Simulation summary

Task: estimate the DFT-r2SCAN result for h-ScN.
Answer: lowest zone-center optical phonon frequency (negative if imaginary) 263.2 cm⁻¹, average high-frequency dielectric constant 6.968 and long-wavelength index of refraction (isotropic average) 2.640
Experiment gives ScN (Fm-3m) an electronic permittivity of 8.3 (film, spectroscopic ellipsometry) and a refractive index of 2.46.